DFT results

In4AlPSb4 (space group No. 160) / DFT-PBEsol (remark: without LO-TO splitting) / top zone-centre optical mode 311 cm-1
Ag3PS4 (space group No. 215) / DFT-PBEsol (remark: without LO-TO splitting) / top zone-centre optical mode 463 cm-1
AlB5P5As (space group No. 6), +1% uniaxial deformation along [010] / DFT-PBEsol (remark: without LO-TO splitting) / top zone-centre optical mode 753 cm-1
Mg2Y6Ga3Si (space group No. 107) / SevenNet-l3i5 (machine-learned potential) (remark: without LO-TO splitting) / top zone-centre optical mode 211 cm-1
Pb3S2Te (space group No. 164) / PET-OMAD-S (machine-learned potential) (remark: without LO-TO splitting) / top zone-centre optical mode 202 cm-1
hexagonal close-packed Ru / PET-OMAD-S (machine-learned potential) (remark: without LO-TO splitting) / top zone-centre optical mode 254 cm-1
CsNa2BN2 (space group No. 139) / DFT-PBEsol (remark: without LO-TO splitting) / top zone-centre optical mode 1646 cm-1
Al4NAs2Sb (space group I-4) / DFT (LDA) (remark: without LO-TO splitting) / top zone-centre optical mode 565 cm-1
Sr2ZnSe2F2 (space group No. 115) / WC (remark: without LO-TO splitting) / top zone-centre optical mode 307 cm-1
SrBi2S6 (space group No. 162), +1% uniaxial deformation along [1-100] / DFT-r2SCAN (remark: without LO-TO splitting) / top zone-centre optical mode 300 cm-1
LaIrAl3 (space group No. 107), same cell size and shape as LaIrGa3 / N12 (remark: without LO-TO splitting) / top zone-centre optical mode 369 cm-1
TlGaSSe (space group P63mc), +1.2% biaxial strain in the (0001) plane / rVV10 (remark: without LO-TO splitting) / top zone-centre optical mode 256 cm-1
wurtzite-stannite Cu2CdSiSe4, strained +2.25% in shear between [100] and [001] / DFT-HSE06 (remark: without LO-TO splitting) / top zone-centre optical mode 428 cm-1
CaZrO3 (space group R-3c) / DFT-PBEsol (remark: without LO-TO splitting) / top zone-centre optical mode 782 cm-1
RbNbS3 (space group Amm2) / PET-OMAD-S (machine-learned potential) (remark: without LO-TO splitting) / top zone-centre optical mode 404 cm-1
ScPtCuIn (space group No. 216), same cell size and shape as ScPtPdIn / MACE-MPA-0 (machine-learned potential) (remark: without LO-TO splitting) / top zone-centre optical mode 185 cm-1
TaRu5Si4 (space group No. 123), 8 GPa / DFT-r2SCAN (remark: without LO-TO splitting) / top zone-centre optical mode 478 cm-1
stannite Cu2HgSiTe4, biaxially strained by +1% in the (110) plane / DFT-PBEsol (remark: without LO-TO splitting) / top zone-centre optical mode 342 cm-1
Rb3YCl6 (space group No. 148) / DFT-r2SCAN (remark: without LO-TO splitting) / top zone-centre optical mode 265 cm-1
TiRuWN3 (space group P-6) / MACE-MPA-0 (machine-learned potential) (remark: without LO-TO splitting) / top zone-centre optical mode 427 cm-1
tetragonal BaO2 (space group No. 139) / DFT-PBEsol (remark: without LO-TO splitting) / top zone-centre optical mode 917 cm-1 [expt.: highest zone-centre phonon = 843 cm⁻¹ (powder, Raman)]
PtTe (space group No. 166), biaxially strained by +0.8% in the (0001) plane / optB88-vdW (remark: without LO-TO splitting) / top zone-centre optical mode 163 cm-1 [expt.: PtTe (R-3m): highest zone-centre phonon = 185.1 cm⁻¹ (film, Raman)]
MgZnHg2S4 (space group I-42m), on the lattice of MgCdHg2S4 / DFT-HSE06 (remark: without LO-TO splitting) / top zone-centre optical mode 291 cm-1
CsRb2KH4 (space group No. 123), (001) plane strained biaxially by -4.5%, remaining dimensions unchanged / DFT-HSE06 (remark: without LO-TO splitting) / top zone-centre optical mode 741 cm-1
In7Sb2 (space group No. 162) / DFT-r2SCAN (remark: without LO-TO splitting) / top zone-centre optical mode 94 cm-1
Cd3HgSTe3 (space group P3m1), -1.5% uniaxial strain along [11-20], other dimensions held / DFT-PBEsol (remark: without LO-TO splitting) / top zone-centre optical mode 268 cm-1
ScCuSe2 (space group No. 113), same cell size and shape as ScCuS2 / MACE-MPA-0 (machine-learned potential) (remark: without LO-TO splitting) / top zone-centre optical mode 304 cm-1
Li2Sc2STe3 (space group No. 5) / DFT-r2SCAN (remark: without LO-TO splitting) / top zone-centre optical mode 327 cm-1
Li2Cu (space group I4/mmm) / DFT-PBEsol (remark: without LO-TO splitting) / top zone-centre optical mode 359 cm-1
Mg3CuGa2Al3 (space group No. 189) / DFT-PBEsol (remark: without LO-TO splitting) / top zone-centre optical mode 288 cm-1
NbCoMo4 (space group No. 35) / PET-MAD-S 1.6 (machine-learned potential) (remark: without LO-TO splitting) / top zone-centre optical mode 228 cm-1
Co2NiAl3 (space group C2/m), -4.5% biaxial strain in the (001) plane / PET-OMat-S (machine-learned potential) (remark: without LO-TO splitting) / top zone-centre optical mode 438 cm-1